First-principles data

In2Al4As5P (P3m1, No. 156) / HSE06 hybrid DFT / calculated band gap: 1.47 eV
γ-tellurium(IV) oxide, +6.75% [010]/[100] shear strain / r2SCAN meta-GGA / electron band mass: 0.65 m_0
GaAl3SbAs3 (P3m1) / PET-OMAD-S (machine-learned potential) / C44: 27.35 GPa / isotropic Poisson ratio (VRH): 0.281 / HV (empirical estimate): 4.673 GPa / longitudinal sound speed in the polycrystalline material: 4.895 km s⁻¹ / vt (polycrystal): 2.701 km s⁻¹ / elastic Debye temperature θD: 309.3 K
Zr6CrAs2 (P-62m, No. 189), under an applied pressure of 15 GPa / optB88-vdW / density of electronic states g(E) within roughly 0.2 eV on either side of the Fermi level: 0.724 states/eV per atom
ordered Zn0.5Cd0.5S0.25Se0.5Te0.25 (Amm2, No. 38) / HSE06 hybrid DFT / calculated band gap: 1.36 eV
MnGe4Se5 (I4, No. 79) / PBEsol+U+SOC (remark: not the ground state; doubtful: the gap is so narrow that the bands may be inverted) / electron band mass: 0.15 m_0
In2AsAl2P5 (I-4m2) / MACE-MPA-0 (machine-learned potential) (remark: doubtful: it relaxed to a cell whose proportions differ from the given one's by over 8%) / frequency of the lowest Γ-point optical mode (negative values denote imaginary frequencies): -26.69 cm⁻¹
CoRuNi4Zn2C2 (I4/mmm, No. 139) / rMS-RPBEl / formation energy from the elements: 0.01 eV/atom
CdPbAs2 (I-42d, No. 122) / DFT (PBEsol) / formation energy from the elements: 0.07 eV/atom
MoSbF6 (R-3, No. 148), lattice parameters set to MoBiF6 values / r2SCAN meta-GGA / net magnetic moment μ: 0.38 Bohr magnetons per atom
Pb3Sc4O9 (R3) / r2SCAN meta-GGA / average volume per atom: 14.0 Å3/atom
Y9Al3SO2 (P-3m1), +1.5% uniaxial strain along [0001] / HISS / density of electronic states g(E) within roughly 0.4 eV on either side of the Fermi level: 0.589 states/eV per atom
α-nickel(II) molybdate, +1.6% isotropic strain within the (100) plane / HSE06 hybrid DFT / net magnetic moment μ: 0.33 Bohr magnetons per atom
high-pressure uranic oxide, +5.4% [100]/[010] shear strain / SOGGA11-X / calculated band gap: 6.14 eV; vs measured: unstrained UO3 (Pm-3m): band gap 2.17 eV (experimental value quoted from Idriss)
Ti3Ru2Cu (P4/mmm) / PET-MAD-S 1.6 (machine-learned potential) / isotropic shear modulus μ (Hill approximation): 67.88 GPa / Hill-averaged Young's modulus: 175.1 GPa / C11: 248.7 GPa / C12: 84.49 GPa / C13: 97.38 GPa / C33: 196.8 GPa
Sn3Ta2SSe9 (P3m1, No. 156) / r²SCAN+rVV10 / average volume per atom: 24.4 Å3/atom
Ti4PbSiN2 (P2/m, No. 10) / HSE06 hybrid DFT / frequency of the lowest Γ-point optical mode (negative values denote imaginary frequencies): -42.66 cm⁻¹
AgAuCu3In (P-3m1, No. 164), P-3m1-type order, 0% pairs of dissimilar atoms / OFR2 / density of electronic states g(E) within roughly 0.4 eV on either side of the Fermi level: 0.299 states/eV per atom
HgMoF6 (Fm-3m, No. 225) / vdW-DF2 / formation energy from the elements: -2.29 eV/atom
Hg3Zn4Te7 (R3m, No. 160) / DFT (PBEsol) / average volume per atom: 30.7 Å3/atom
Cu2HgPbS2Se2 (Fmm2) / LAK / calculated band gap: 0.00 eV
ordered ZnGeSb1.5P0.5 (C2, No. 5) / r²SCAN-L (remark: doubtful: it includes the strain energy of another functional's geometry) / formation energy from the elements: -0.08 eV/atom
Ti2IrRh5 (I4/mmm, No. 139) / DFT-LDA / calculated band gap: 0.00 eV
PbHg2MgTe4 (R3m, No. 160) / PET-OMAD-S+D3(BJ) (machine-learned potential) / formation energy from the elements: -0.19 eV/atom